Calculations on In2AlN2P (Cm) with r2SCAN yield an a of 13.16 angstrom, a unit cell dimension b of 3.671 angstrom and a length of lattice vector c of 8.699 angstrom.

With PBEsol, we obtain for AgCu2Sn (Cmcm) an a of 5.834 angstrom, a unit cell dimension b of 9.572 angstrom, a length of lattice vector c of 4.390 angstrom, a ρ_calc of 9.583 g/cm3, an avg. NN distance rNN of 2.678 angstrom and a minimum atomic pair distance r_min of 2.662 angstrom.

With r2SCAN, we obtain for Ge substituting for As in CuAu-ordered Ga2PAs (P-4m2) (1 in 8) an a of 3.928 angstrom, a length of lattice vector c of 5.567 angstrom, an average distance from the dopant site to its 4 nearest neighbors of 2.403 angstrom and a ΔV/V (per-atom volumes) of 0.072 %.

With r2SCAN, we obtain for AlMoB MAB phase (Cmcm) an a of 3.203 angstrom, a unit cell dimension b of 13.98 angstrom and a length of lattice vector c of 3.098 angstrom. Experimentally, AlMoB (Cmcm) has a = 3.199, b = 13.922, c = 3.094 Å (single crystal, 293 K, single-crystal diffraction, on the paper's own axes).

Calculations on a substitutional Sn impurity at the As site in In2PAs (P-4m2) (25% Sn doping) with PBEsol yield an a of 4.245 angstrom, a length of lattice vector c of 6.118 angstrom, an average distance from the dopant site to its 4 nearest neighbors of 2.722 angstrom and a ΔV/V (per-atom volumes) of 2.939 %.

With PBE, we obtain for a substitutional Se impurity at the P site in GaP (12.5% Se doping) an a of 5.560 angstrom, an average distance from the dopant site to its 4 nearest neighbors of 2.561 angstrom and a ΔV/V (per-atom volumes) of 3.106 %.

With PBE, we obtain for ZnMgY4Se8 (I-4m2) an a of 8.209 angstrom and a length of lattice vector c of 11.60 angstrom.

Calculations on TiMoN2 (P-6m2) with PBE yield an a of 2.868 angstrom and a length of lattice vector c of 5.582 angstrom.

Calculations on HfTiSe4 (Pc) with PBEsol yield an a of 6.176 angstrom, a unit cell dimension b of 6.454 angstrom, a length of lattice vector c of 6.473 angstrom, a ρ_calc of 7.051 g/cm3, an avg. NN distance rNN of 2.564 angstrom and a conventional-cell β of 98.21 deg.

Calculations on SnSiO4 (C222_1) with PBEsol (remark: doubtful) yield an a of 7.209 angstrom.

Calculations on Cd2Zn5O7 (R3m) with PBE yield an a of 3.343 angstrom and a length of lattice vector c of 58.55 angstrom.

With LDA, we obtain for SiSn (P1) an a of 4.188 angstrom, a unit cell dimension b of 7.246 angstrom and a length of lattice vector c of 7.296 angstrom.

With PBEsol, we obtain for a substitutional Bi impurity at the Si site in SiC (R3m) (+2% biaxial strain in the (111) plane, 1/16 doping) an a of 3.144 angstrom, a length of lattice vector c of 7.614 angstrom, an average distance from the dopant site to its 4 nearest neighbors of 2.170 angstrom and a ΔV/V (per-atom volumes) of 1.267 %.

Calculations on Mo3WTe8 (Imm2) with rev-vdW-DF2 yield an a of 3.535 angstrom, a unit cell dimension b of 28.14 angstrom and a length of lattice vector c of 6.123 angstrom.

With PBE, we obtain for A15 SnV3 an a of 4.963 angstrom. Measurements on SnV3 (Pm-3n) find a = 4.94 Å (powder).

Calculations on Ni3Pt2CoFe2 (C2/m) with PBE yield an a of 8.986 angstrom, a unit cell dimension b of 5.278 angstrom, a length of lattice vector c of 5.170 angstrom, a ρ_calc of 12.18 g/cm3, an avg. NN distance rNN of 2.585 angstrom and a conventional-cell β of 125.0 deg.

Calculations on SiGe (Cm) with PBEsol yield an a of 13.02 angstrom, a unit cell dimension b of 3.933 angstrom, a length of lattice vector c of 11.11 angstrom, a ρ_calc of 3.899 g/cm3, an avg. NN distance rNN of 2.382 angstrom and a conventional-cell β of 115.2 deg.

With PBE, we obtain for CuBe3O4 (Amm2) an a of 2.753 angstrom, a unit cell dimension b of 6.713 angstrom and a length of lattice vector c of 7.325 angstrom.

With PBEsol, we obtain for a substitutional La impurity at the Y site in Ni2YB2C (I4/mmm) (sublattice concentration 1/5) an a of 3.554 angstrom, a length of lattice vector c of 10.19 angstrom, an average distance from the dopant site to its 4 nearest neighbors of 2.594 angstrom and a ΔV/V (per-atom volumes) of 1.577 %.

With PBE+D3(BJ), we obtain for a substitutional Cl impurity at the Se site (site 1 of 6) in PtSnTiSe6 (P3m1) (sublattice concentration 1/24) an a of 3.711 angstrom, a length of lattice vector c of 16.88 angstrom, an average distance from the dopant site to its 3 nearest neighbors of 2.765 angstrom and a ΔV/V (per-atom volumes) of 0.634 %.

With PBEsol, we obtain for hcp Cu (P63/mmc) an a of 2.531 angstrom, a length of lattice vector c of 4.132 angstrom, a ρ_calc of 9.203 g/cm3, an avg. NN distance rNN of 2.531 angstrom and a minimum atomic pair distance r_min of 2.531 angstrom. In experiments on Cu (fcc, Fm-3m), the density is 8.89 g/cm³ (293 K).

Calculations on a substitutional Cd impurity in Ni (sublattice concentration 1/27) with PBEsol yield an a of 3.496 angstrom, an average distance from the dopant site to its 12 nearest neighbors of 2.528 angstrom and a ΔV/V (per-atom volumes) of 2.795 %.

Calculations on TiGeSi (Fdd2) with LDA yield an a of 4.845 angstrom, a unit cell dimension b of 8.548 angstrom, a length of lattice vector c of 8.301 angstrom, a ρ_calc of 5.742 g/cm3, an avg. NN distance rNN of 2.549 angstrom and a minimum atomic pair distance r_min of 2.547 angstrom.

With PBE, we obtain for Mn3Ge (P63/mmc) an a of 5.159 angstrom and a length of lattice vector c of 4.174 angstrom. Experiment gives it a = 5.36, c = 4.32 Å (hexagonal DO19).

With PBE, we obtain for Sn substituting for Tl in Tl (P63/mmc) (under -1% of biaxial strain in the (0001) plane, 1 in 36) an a of 3.581 angstrom, a length of lattice vector c of 5.620 angstrom, an average distance from the dopant site to its 12 nearest neighbors of 3.502 angstrom and a ΔV/V (per-atom volumes) of -0.255 %.

Calculations on Fe substituting for Mn (site 1 of 2) in Mn2CoNiP2 (P21/m) (25% Fe) with PBEsol yield an a of 5.708 angstrom, a unit cell dimension b of 3.438 angstrom, a length of lattice vector c of 6.574 angstrom, an average distance from the dopant site to its 13 nearest neighbors of 2.582 angstrom and a ΔV/V (per-atom volumes) of -1.091 %.

Calculations on ScCu2InO4 (P-3m1) with LDA yield an a of 3.222 angstrom and a length of lattice vector c of 11.34 angstrom.

With PBEsol, we obtain for B substituting for C (site 1 of 4) in GeSi2C2Sn (P3m1) (1 in 12) an a of 3.488 angstrom, a length of lattice vector c of 17.67 angstrom, an average distance from the dopant site to its 4 nearest neighbors of 2.080 angstrom and a ΔV/V (per-atom volumes) of 0.927 %.

With r2SCAN, we obtain for AlIn2As3 (Pm) an a of 7.299 angstrom, a unit cell dimension b of 4.213 angstrom, a length of lattice vector c of 10.32 angstrom, a ρ_calc of 5.038 g/cm3, an avg. NN distance rNN of 2.534 angstrom and a conventional-cell β of 90.05 deg.

Calculations on Ga5PAs4 (I-4) with LDA yield an a of 8.801 angstrom and a length of lattice vector c of 5.569 angstrom.

With PBEsol, we obtain for ZnCuYP2 (P3m1) an a of 3.921 angstrom and a length of lattice vector c of 6.455 angstrom.

Calculations on Ag substituting for Cu in ScCu2 (I4/mmm) (1 in 18) with PBE yield an a of 3.327 angstrom, a length of lattice vector c of 8.427 angstrom, an average distance from the dopant site to its 10 nearest neighbors of 2.789 angstrom and a ΔV/V (per-atom volumes) of 1.480 %.